{"formula": "Bi2Te3", "case": "two-dimensional (2D) nanosheet, bilayer, 0° twist, Te over deeper-lying Te", "xc": "PBE+D3(BJ)", "adhesion energy between the two layers [J/m^2]": 0.445}
{"formula": "Y3SiGeF", "sg": "P-4m2, tetragonal", "case": "(2+2) SL", "xc": "PBE", "ΔEf [eV/atom]": -1.27}
{"formula": "GaInSSe", "case": "two-dimensional (2D) nanosheet, double layer, interlayer rotation 180°, S at the Ga top site", "xc": "HSE06@PBE", "remark": "doubtful", "EA [eV]": 3.75}
{"formula": "MoTe2", "case": "two-dimensional (2D) nanosheet, double layer, interlayer rotation 180°, Te at the Mo top site", "xc": "HSE06", "theoretical band gap [eV]": 1.42}
{"formula": "PdNiPt2Si4", "sg": "Pm, monoclinic", "case": "(1+1) SL", "xc": "MACE-MPA-0 (machine-learned potential)", "compression modulus [GPa]": 169}
{"formula": "ZnMgSr2F8", "sg": "P4/mmm, tetragonal", "case": "(2+2) SL", "xc": "PBEsol", "density [g cm⁻³]": 4.445, "⟨dNN⟩ [Å]": 2.273, "cell length a [Å]": 3.761, "c-axis length [Å]": 22.02, "mean separation ⟨d⟩ between magnesium and its 8 closest neighbors [Å]": 2.243, "mean separation ⟨d⟩ between zinc and its 8 closest neighbors [Å]": 2.244}
{"formula": "cubic AlLaO3", "sg": "Pm-3m, cubic", "xc": "PBE", "volume per atom [Å³/atom]": 11.1, "experimental value": "volume 11.08 Å³/atom (diffraction)"}
{"formula": "Al2AsP", "sg": "P3m1, trigonal", "case": "(3+3) SL", "xc": "SevenNet-0 (machine-learned potential)", "ΔEf [eV/atom]": -0.57}
{"formula": "Pb2HfZrO6", "sg": "P4mm", "case": "1 + 1 superlattice", "xc": "PBE", "remark": "doubtful: it includes the strain energy of another functional's geometry", "ΔEf [eV/atom]": -2.53}
{"formula": "AlGaO3", "sg": "Cm, monoclinic", "xc": "PBEsol", "cell length a [Å]": 12.04, "b-axis lattice constant [Å]": 2.984, "c-axis length [Å]": 5.738, "density [g cm⁻³]": 4.804, "⟨dNN⟩ [Å]": 1.827, "cell angle beta (conventional cell) [°]": 103.9}
{"formula": "BiYO2Cl2", "sg": "P2_1/m, monoclinic", "case": "(2+2) SL", "xc": "LDA", "mean separation ⟨d⟩ between yttrium and its 4 closest neighbors [Å]": 2.251, "mean separation ⟨d⟩ between bismuth and its 4 closest neighbors [Å]": 2.250}
{"formula": "Al2Ru4NbTi", "sg": "P4/mmm, tetragonal", "case": "(2+2) SL", "xc": "SevenNet-0 (machine-learned potential)", "volume per atom [Å³/atom]": 14.5}
{"formula": "Ga2SeS", "case": "two-dimensional (2D) nanosheet", "xc": "HSE06", "theoretical minimum direct band gap [eV]": 3.304}
{"formula": "MoZr2HfC2N2", "sg": "Pm, monoclinic", "case": "(2+2) SL", "xc": "optB88-vdW", "volume per atom [Å³/atom]": 12.5}
{"formula": "FeMnNi2", "sg": "P-6m2, hexagonal", "case": "(2+2) SL", "xc": "PBEsol", "theoretical band gap [eV]": 0.00}
{"formula": "NbZrHfN3", "sg": "P3m1, trigonal", "xc": "r2SCAN", "volume per atom [Å³/atom]": 11.5}
{"formula": "Ni3SeS", "sg": "R3, rhombohedral", "case": "(1+1) SL", "xc": "PBEsol", "ΔEf [eV/atom]": -0.39}
{"formula": "ZrHfS2Se2", "sg": "P3m1, trigonal", "case": "(2+2) SL", "xc": "PBE+D3(BJ)", "elastic stiffness constant C44 [GPa]": 13.16}
{"formula": "AlSb", "sg": "F-43m", "xc": "PBEsol", "ΔEf [eV/atom]": -0.12, "experimental value": "formation enthalpy -50.2 kJ/mol"}
{"formula": "CdF2", "case": "two-dimensional (2D) nanosheet, bilayer, 0° twist, F over deeper-lying F", "xc": "HSEsol", "EA [eV]": 4.99}
{"formula": "TiSnSe4", "sg": "I-4", "case": "1 + 1 superlattice", "xc": "PW91", "CBM effective mass [m_e]": 0.64}
{"formula": "zinc-blende SiGe", "case": "(1+1) SL", "xc": "PBE", "volume per atom [Å³/atom]": 22.1}
{"formula": "PtO2", "case": "two-dimensional (2D) nanosheet, 180°-twisted bilayer, O-on-O stacking", "xc": "vdW-DF-C09", "adhesion energy between the two layers [J/m^2]": 0.356}
{"formula": "WSTe", "case": "two-dimensional (2D) nanosheet", "xc": "r²SCAN+D3(BJ)", "cell length a [Å]": 3.349, "⟨dNN⟩ [Å]": 2.523, "z_max − z_min of the atomic positions [Å]": 3.370}